Computed values

CsNaS₃ (Cmc2₁) was studied in r2SCAN+rVV10, where its theoretical band gap equals 1.68 eV. Within PBE against the same mixture, Na₃Li₄Cu₂Cl₁₁ (P1̄) (compare: mixture) is found to have an energy above the competing phase assemblage with the Perdew-Burke-Ernzerhof functional of 32 meV per atom. Within GGA-PBE, β-ruthenium tetraphosphide is found to have a modulus of elasticity in shear of 105 GPa and a Young's modulus E of 254 GPa. Within GGA-PBE, antifluorite disilver telluride (Fm3̄m) is found to have a magnetic moment of 0.00 μB/atom. KAgCrO₄ (P3̄m1) was studied in r2SCAN+U, where its formation enthalpy equals -1.54 eV atom⁻¹. Ti₂TaB₆ (R3̄m) was studied in GGA-PBE, where its bulk modulus equals 272 GPa. In experiments on NbOCl3 (P42/mnm), the density is 3.05 g/cm³. niobium oxide trichloride (P4̄2₁m) was studied in r2SCAN+rVV10, where its ρ equals 3.14 g/cc and its cohesive energy of the solid equals 4.69 eV atom⁻¹. Within GGA-PBE, CsGa₂Cl₇ (C2) is found to have a mean atomic volume of 45.8 Å^3/atom. Fe₂V₃O₈ (Cmc2₁) was studied in r2SCAN+U+rVV10, where its theoretical band gap equals 0.55 eV. Within the learned potential PET-MAD, at its own relaxed structure and not DFT's, Y₃SbO₃F₃ (R3m) is found to have a volume after relaxation with a machine learning potential of 15.62 Å^3/atom, a MLFF-predicted E_form after MLFF relaxation of -3.762 eV atom⁻¹ and a MLIP energy above competing phases (MLIP-relaxed structures) of 51 meV per atom. YFe₄B₈ (Fmmm) was studied in r²SCAN, where its magnetic moment equals 0.00 μB/atom. Within r2SCAN+rVV10, CsPaS3 (Pnma) is found to have a magnetic moment of 0.00 μB/atom. YCoGa (Pnma) was studied in PBE, unrelaxed, where its avg. AM spin splitting (DFT-PBE) equals 0.000 eV, its max. AM spin splitting (DFT-PBE) equals 0.00 eV, its PBE transport spin polarisation along the most favourable direction equals 0.0 % and its maximum site-resolved magnetic moment calculated with PBE equals 0.00 μB. cubic perovskite caesium tin bromide was studied in r2SCAN+rVV10, where its magnetic moment equals 0.00 μB/atom. Co₂ZnGe (Fm3̄m) was studied in r²SCAN, where its ρ equals 9.22 g/cc, its energy relative to the most stable decomposition products equals 41 meV per atom, its cohesive energy of the solid equals 3.73 eV atom⁻¹ and its total DOS at the Fermi energy equals 0.34 per eV per atom. NaNbN₂ (P6₃/mmc) was studied in r²SCAN, where its mean atomic volume equals 12.0 Å^3/atom. Pt₄SbTe₇ (P3m1) was studied in optB86b-vdW, where its magnetic moment equals 0.00 μB/atom. rhombohedral yttrium oxide chloride was studied in HSE, where its theoretical band gap equals 5.80 eV. Li₃CuO₂(O₂)₂ (C2/m) was studied in GGA-PBE, where its magnetic moment equals 0.00 μB/atom. Within r²SCAN, iota-phase Ce₇O₁₂ is found to have a maximum local magnetic moment of 0.58 μB, a spontaneous magnetization of 0.16 T, a spin polarization ratio at the Fermi energy (absolute value) of 100 % and an energetic preference for ferromagnetism over the lowest-lying alternative ordering of 7 meV per magnetic atom. When Nb4O5 (P42/nmc) is measured, the volume is 11.83 Å³/atom (diffraction). Within r²SCAN, Nb₄O₅ (I4/mmm) is found to have a mean atomic volume of 13.3 Å^3/atom. Measurements on Hg2Cl2 (I4/mmm) find a formation enthalpy of -265.4 kJ/mol (298 K). mercury monochloride (P2₁/c) was studied in r2SCAN+rVV10, where its formation enthalpy equals -0.70 eV atom⁻¹. Li3NiMn2F12 (I41md) was studied in r2SCAN+U (remark: the magnetic order is undecided), where its maximum local magnetic moment equals 3.29 μB, its spontaneous magnetization equals 0.00 T and its energetic preference for ferromagnetism over the lowest-lying alternative ordering equals -8.5 meV per magnetic atom. In experiments on CuBr (F-43m), the volume is 23.09 Å³/atom (diffraction). Within HSEsol, gamma-copper monobromide is found to have a mean atomic volume of 22.3 Å^3/atom. Within r²SCAN, La₂Ce₃P₄Te (R3̄m) is found to have a mean atomic volume of 28.1 Å^3/atom. Within r2SCAN+rVV10, NaBiSe₂ (R3̄m) is found to have a magnetic moment of 0.00 μB/atom. Nb₂ReRu₃Ge₂ (Pn3̄m) was studied in r²SCAN, where its mean atomic volume equals 14.8 Å^3/atom. Within r²SCAN, NaClF₂ (C2/m) is found to have a formation enthalpy of -1.74 eV atom⁻¹. PdIn2S4 (I4/m) was studied in HSE, where its theoretical band gap equals 2.96 eV. Al(OH)F₂ (C2/m) was studied in r²SCAN, where its formation enthalpy equals -2.92 eV atom⁻¹. Within r2SCAN+rVV10, Tl₃BiTe₃ (Cc) is found to have a ρ of 8.47 g/cc, an energy relative to the most stable decomposition products of 42 meV per atom and a cohesive energy of the solid of 2.76 eV atom⁻¹. Within r²SCAN, Ba₂HfS₄ (I4/mmm) is found to have a formation enthalpy of -2.24 eV atom⁻¹.